Simulation summary

crystal & space group & system & theory & remark & result & measured \\
\hline
Ni3PdPt2O9 & P3c1 & - & r²SCAN+U & - & modulus of elasticity in shear 96 GPa; Young modulus 251 GPa & - \\
TiWC$_2$ & R$\bar{3}$m & - & DFT (PBEsol) & - & magnetic moment 0.0 Bohr magnetons per atom & - \\
ZnSb$_2$ & P4$_1$2$_1$2 & (001) surface & r²SCAN+rVV10 & - & γ$_{surf}$ 0.4 J m⁻² & - \\
MgO & Fm-3m & - & DFT (r2SCAN) & - & crystal density 3.60 g/cc; energy above the convex hull of competing phases -1570 meV atom⁻¹; cohesive energy (E$_{coh}$) 5.25 eV/atom & density 3.58 g/cm³ (magnesia), cohesive energy 242 kcal/mol (heat of vaporization) \\
luzonite-type InGa$_3$N$_4$ & - & temperature: 300 & hybrid DFT (HSE06) & - & lattice thermal conductivity (LTC) along the highest-LTC direction, HSE06-BTE, 300 K 95.98 W/mK; direction-averaged LTC in the isotopically pure limit at 300 K (phonon BTE at the HSE06 level) 108.65 W/mK; four-phonon scattering fraction for heat-carrying phonons at 300 K (BTE, HSE06) 4.0 %; phonon mean free path at which the normalized cumulative κ$_L$ reaches 0.5 (BTE with HSE06, T = 300 K) 252.8 nm; lattice thermal conductivity κ$_a$ at 300 K (Boltzmann transport, HSE06 hybrid functional) 95.98 W/mK; HSE06 phonon thermal conductivity in the b direction at 300 K from Boltzmann transport theory 95.98 W/mK & In0.25Ga0.75N (alloy, P63mc): thermal conductivity 2.8 W/(m K) (film, 608 nm, 295 K, time-domain thermoreflectance) \\
LaTa$_3$O$_6$ & P6$_3$22 & - & hybrid DFT (HSE06) & - & ion-clamped dielectric constant 7.22; lowest zone-center optical phonon frequency 49 cm^-1; highest zone-centre phonon wavenumber with the longitudinal-optical (LO) correction 694 cm^-1 & - \\
Hf$_2$B$_2$N & R$\bar{3}$m & - & Ziman's formula (on r²SCAN's electron-phonon coupling, with PBEsol's spin-orbit correction) & - & temperature coefficient of the phonon-limited resistivity at 300 K (r2SCAN, with any spin-orbit correction) 0.453 % per K & - \\
CaYH$_4$ & P4/mmm & spin-orbit: if heavy & DFT (r2SCAN) & - & ρ$_{ph}$(300 K) along the best-conducting direction (r2SCAN, SOC-corrected where applicable) 25.22 micro-ohm cm; maximum-to-minimum directional resistivity ratio from r2SCAN with any spin-orbit coupling correction 1.21; ρ$_{ph}$(77 K) from Ziman's resistivity formula 3.97 micro-ohm cm; temperature coefficient of the phonon-limited resistivity at 300 K (r2SCAN, with any spin-orbit correction) 0.425 % per K; electron Drude lifetime τ$_D$ at T = 300 K from r2SCAN, with spin–orbit correction if any 12.2 fs; unscreened plasma frequency (r2SCAN, spin-orbit corrected where applicable) 3.76 eV & - \\
TlAgBi$_2$Te$_4$ & R$\bar{3}$m & - & r²SCAN+rVV10 & - & crystal density 8.11 g/cc; cohesive energy (E$_{coh}$) 2.84 eV/atom & - \\
ZrSn$_2$O$_6$ & Pmn2$_1$ & - & DD-RSH-CAM with spin-orbit coupling & - & calculated band gap 4.6 eV & - \\
V$_2$Mo$_2$O$_{11}$ & P1 & - & r²SCAN+U, of the electrons alone, at long wavelengths & - & birefringence 0.550; refr. index 2.321 & - \\
DyTaON$_2$ & Pna2$_1$ & - & hybrid DFT (HSE06) & 4f levels left out & calculated smallest direct gap 2.55 eV & - \\